MgCoSb (F-43m) by HSE → volume 18 Å³/atom
TiMo3 (Immm) by GGA-PBEsol → volume 15 Å³/atom
NaCaLuF$_6$ (P3) by vdW-DF-cx → volume 12 Å³/atom
monoclinic YLuLi2Se4 (No. 10) by r²SCAN → volume 23 Å³/atom
TiSnTaSe6 (P3m1) by rVV10 → volume 24 Å³/atom
CaBi$_2$HfO$_6$ (R3), biaxial ε$_∥$ = -2.4%, (0001) plane by r²SCAN → volume 15 Å³/atom
MoVC (Cmmm) by GGA-PBEsol → volume 12 Å³/atom
ScTiPd$_4$Al$_2$ (P4/mmm) by GGA-PBEsol → volume 15 Å³/atom
VW$_3$CN$_3$ (Pmm2) by PET-OMat-S (machine-learned potential) → volume 10 Å³/atom
half-Heusler TiPtGe (F$\bar{4}$3m), pressure: 15 GPa by HSE12s → volume 16 Å³/atom
Al$_3$Ga$_2$Sb$_2$As$_3$ (Cm), biaxial ε$_∥$ = +1%, (001) plane by r²SCAN → volume 26 Å³/atom
Ag$_3$PS$_4$ (Pmn2$_1$), biaxial ε$_∥$ = +1.5%, (001) plane by r2SCAN+D3(BJ)-ATM → volume 21 Å³/atom; vs measured: unstrained Ag3PS4 (Pmn21): volume = 21.32 Å³/atom (diffraction)
Ru$_2$NiAl$_3$ (P4/mmm) by r²SCAN → volume 13 Å³/atom
rutile SnO$_2$ (P4$_2$/mnm), biaxial ε$_∥$ = +2.4%, (110) plane by r²SCAN → volume 13 Å³/atom; vs measured: unstrained SnO2 (P42/mnm): volume = 11.91 Å³/atom (diffraction)
VAl (Cmmm) by SCAN+rVV10 → volume 14 Å³/atom
KBiNb2O6 (P4mm) by GGA-PBEsol → volume 13 Å³/atom
Sc$_2$AuIn (P4/mmm), pressure: 1 GPa by BLYP → volume 22 Å³/atom
FeRh$_2$In (P4/mmm), pressure: 9 GPa by GGA-PBEsol → volume 14 Å³/atom
BaMgAsH (P3m1) by GGA-PBEsol → volume 21 Å³/atom
NbRuPd (P63/mmc) by GGA-PBEsol → volume 15 Å³/atom
TiRhPtIn (I$\bar{4}$m2) by r²SCAN → volume 16 Å³/atom
LiNbO3-type ZnTiO$_3$ by GGA-PBEsol → volume 10 Å³/atom
WTi$_2$Al (P4$_2$/mmc) by EAM (force field) → volume 18 Å³/atom
ScIn$_2$AlN$_4$ (R$\bar{3}$m) by r²SCAN → volume 11 Å³/atom
MgIr$_2$Sn$_2$ (P$\bar{3}$m1) by GGA-PBEsol → volume 19 Å³/atom
Pb$_2$Si (P3m1) by MS0 → volume 33 Å³/atom
CaAl$_2$SiGeO$_8$ (P3) by GGA-PBEsol → volume 13 Å³/atom
LaYPS (R3m) by r²SCAN → volume 24 Å³/atom
RbLiZnF$_6$ (P312), -0.75% axial strain in the [0001] direction by HSE → volume 16 Å³/atom
TbGeBi (Cmcm) by HSEsol → volume 25 Å³/atom
CdZn2SSe2 (Cm) by GGA-PBEsol → volume 23 Å³/atom
LaCuAl$_5$ (P4/mmm) by r2SCAN+SOC → volume 19 Å³/atom